{"compound": "FeCaH₃", "space_group": "Pm3̄m", "method": "DFT (PBE)", "lowest optical phonon at the zone centre (negative if imaginary) [cm⁻¹]": 239.1}
{"compound": "Sn₃MoS₈", "space_group": "R3̄m", "method": "PET-OMat-S (machine-learned potential)", "lowest optical phonon at the zone centre (negative if imaginary) [cm⁻¹]": 49.83}
{"compound": "ordered Sn₀.₂₅Ge₀.₇₅", "space_group": "P3̄m1", "system": "(0001)-plane biaxial strain: +1.6%", "method": "r2SCAN meta-GGA", "lowest optical phonon at the zone centre (negative if imaginary) [cm⁻¹]": 40.61}
{"compound": "Ni4GeSi3", "space_group": "Pm", "method": "GFN1-xTB (tight binding)", "remark": "doubtful: it relaxed to a cell whose proportions differ from the given one's by over 8%", "lowest optical phonon at the zone centre (negative if imaginary) [cm⁻¹]": 77.28}
{"compound": "In4SbP3", "space_group": "P-43m", "system": "+0.8% biaxial strain in the (001) plane", "method": "PET-OMat-S (machine-learned potential)", "lowest optical phonon at the zone centre (negative if imaginary) [cm⁻¹]": 56.07}
{"compound": "GaYO₃", "space_group": "R3̄c", "method": "MACE-MPA-0 (machine-learned potential)", "lowest optical phonon at the zone centre (negative if imaginary) [cm⁻¹]": -106.1}
{"compound": "AlCu₂Ru", "space_group": "Fm3̄m", "method": "PET-OMat-S (machine-learned potential)", "lowest optical phonon at the zone centre (negative if imaginary) [cm⁻¹]": 177.1}
{"compound": "TaHfSr₂O₆", "space_group": "I4/m", "method": "MACE-MPA-0 (machine-learned potential)", "lowest optical phonon at the zone centre (negative if imaginary) [cm⁻¹]": -44.82}
{"compound": "ZrTa2TiSi4", "space_group": "Pmmm", "method": "PET-OMat-S (machine-learned potential)", "lowest optical phonon at the zone centre (negative if imaginary) [cm⁻¹]": -56.86}
{"compound": "InGaP2", "space_group": "R3m", "system": "on the lattice of InGaAs2", "method": "PET-OMAD-S (machine-learned potential)", "lowest optical phonon at the zone centre (negative if imaginary) [cm⁻¹]": 66.75}
{"compound": "SiGe", "space_group": "P3m1", "system": "-1% uniaxial strain along [1-100]", "method": "GFN1-xTB (tight binding)", "lowest optical phonon at the zone centre (negative if imaginary) [cm⁻¹]": 49.91}
{"compound": "alpha-cristobalite GeO₂", "space_group": "P4₁2₁2", "system": "(001)-plane biaxial strain: -1.2%", "method": "DFT (PBEsol)", "lowest optical phonon at the zone centre (negative if imaginary) [cm⁻¹]": 70.88}
{"compound": "GaInPdLa", "space_group": "Cmmm", "method": "MACE-MPA-0 (machine-learned potential)", "lowest optical phonon at the zone centre (negative if imaginary) [cm⁻¹]": 51.51}
{"compound": "Au₄NF", "space_group": "P4̄3m", "system": "under an applied pressure of 2.5 GPa", "method": "PW91", "lowest optical phonon at the zone centre (negative if imaginary) [cm⁻¹]": 27.15}
{"compound": "SnCdO₃", "space_group": "R32", "system": "biaxially strained by +3% in the (0001) plane, cell otherwise fixed", "method": "MACE-MPA-0 (machine-learned potential)", "lowest optical phonon at the zone centre (negative if imaginary) [cm⁻¹]": 58.52}
{"compound": "VHf₂CN₂", "space_group": "P3m1", "method": "PET-OMAD-S (machine-learned potential)", "lowest optical phonon at the zone centre (negative if imaginary) [cm⁻¹]": 105.3}
{"compound": "AlCuPt₂", "space_group": "P4/mmm", "method": "DFT-LDA", "lowest optical phonon at the zone centre (negative if imaginary) [cm⁻¹]": 97.70}
{"compound": "TaCr₃CN₃", "space_group": "P3m1", "system": "-0.8% [0001] uniaxial strain", "method": "DFT (PBEsol)", "lowest optical phonon at the zone centre (negative if imaginary) [cm⁻¹]": 150.3}
{"compound": "Al₂NP", "space_group": "P6̄m2", "method": "PBE+D3(BJ)", "lowest optical phonon at the zone centre (negative if imaginary) [cm⁻¹]": -309.1}
{"compound": "ordered Ga₀.₅Al₀.₅N", "space_group": "P3m1", "system": "(0001)-plane biaxial strain: +1.6%", "lab value": "Ga0.5Al0.5N (alloy, P63mc): electronic permittivity 4.4 (film, in the basal plane, infrared ellipsometry)", "method": "DFT (PBEsol)", "lowest optical phonon at the zone centre (negative if imaginary) [cm⁻¹]": 120.4, "mean electronic relative permittivity": 5.212, "long-wavelength refractive index (mean over directions)": 2.283, "birefringence (extraordinary less ordinary index)": 0.022}
{"compound": "PbFCl-type BaFCl", "system": "(001)-plane biaxial strain: +0.8%", "lab value": "unstrained BaFCl (tetragonal, P4/nmm): refractive index 1.64 (at 589 nm, single index listed)", "method": "DFT (PBE)", "lowest optical phonon at the zone centre (negative if imaginary) [cm⁻¹]": 75.94, "mean electronic relative permittivity": 2.912, "long-wavelength refractive index (mean over directions)": 1.707, "birefringence (extraordinary less ordinary index)": -0.009}
{"compound": "GeZr₂O₆", "space_group": "C222", "method": "DFT (PBE)", "lowest optical phonon at the zone centre (negative if imaginary) [cm⁻¹]": -36.36}
{"compound": "SnZnN₂", "space_group": "R3m", "method": "DFT (PBEsol)", "lowest optical phonon at the zone centre (negative if imaginary) [cm⁻¹]": 91.63}
{"compound": "MoZrNa₂O₆", "space_group": "R3", "method": "DFT (PBEsol)", "lowest optical phonon at the zone centre (negative if imaginary) [cm⁻¹]": 79.06}